When ordered Hf0.25Zr0.75Se2 (space group No. 115) (pressurized to 0.5 GPa) is calculated with LDA, the calculated energy gap is 0.20 eV.

When B2 MgAu (space group No. 221) is calculated with GGA-PBEsol, the atomic volume is 17.3 A^3/atom. Experimentally, MgAu (Pm-3m) has a volume of 17.31 Å³/atom (diffraction).

When cubic KTaO3 is calculated with GGA-PBEsol, the atomic volume is 12.7 A^3/atom. When KTaO3 (Pm-3m) is measured, the volume is 12.69 Å³/atom (298 K, diffraction).

We ran GGA-PBE on 2H-BaMnO3 (space group P63/mmc) (spins ferromagnetic) (remark: doubtful: it includes the strain energy of another functional's geometry) and found that its formation energy per atom is -2.30 eV per atom.

We ran AM05 on C14 HfAl2 (space group P63/mmc) (+1% biaxial strain in the (0001) plane) (remark: doubtful: the average over energy may be far from the value at the Fermi level itself, and can even change the other way) and found that its density of states within about 0.4 eV of the Fermi energy is 0.379 states/eV per atom.

When Sb3AsSe3 (space group R3m) is calculated with PET-MAD-S 1.6 (machine-learned potential) (remark: without LO-TO splitting), the highest Γ-point phonon frequency is 243 cm⁻¹.

When tetragonal ZrOS (space group P4/nmm) (+0.75% biaxial strain in the (001) plane) is calculated with PET-OMat-S (machine-learned potential), the atomic volume is 14.1 A^3/atom. Experiment gives unstrained ZrOS (P213) a volume of 15.40 Å³/atom (diffraction).

We ran GGA-PBEsol on TiSiC2 (space group No. 156) and found that its atomic volume is 11.6 A^3/atom.

We ran revPBE on ordered Ga0.75In0.25Sb (space group No. 215) (remark: doubtful) and found that its G_H is 22.69 GPa, its VRH Young's modulus is 57.63 GPa, its elastic constant C11 is 64.16 GPa, its elastic constant C12 is 30.52 GPa, its elastic constant C44 is 27.73 GPa and its Hill-averaged Poisson ratio is 0.270.

We ran GGA-PBE on LiAgF2 (space group R-3m) (-2% uniaxial strain along [1-100]) and found that its atomic volume is 12.5 A^3/atom.

We ran r²SCAN on A-type La2O3 and found that its electron band mass is 1.31 mₑ.

We ran PBE+U on Sr4MoCr3O12 (space group No. 123) and found that its unit-cell edge length a is 5.542 Å and its cell length c is 7.950 Å.

When Sc2SeTe2 (space group No. 160) is calculated with PBE+D3(BJ), the D_calc is 5.230 g cm⁻³, the average nearest-neighbor distance is 2.773 Å, the unit-cell edge length a is 3.999 Å, the cell length c is 29.16 Å and the average nearest-neighbor distance at the 6-coordinate Sc site is 2.861 Å.

We ran LDA on rhombohedral Sb (space group R-3m) (-1.2% biaxial strain in the (0001) plane) and found that its atomic volume is 28.9 A^3/atom. As measured, unstrained Sb (R-3m) has a volume of 30.20 Å³/atom (diffraction).

We ran GGA-PBEsol on trirutile-type MgBi2O6 and found that its formation energy per atom is -1.35 eV per atom.

When MgLu2O4 (space group No. 139) is calculated with SCAN, the hole conductivity effective mass (directional harmonic mean) is 1.327 mₑ.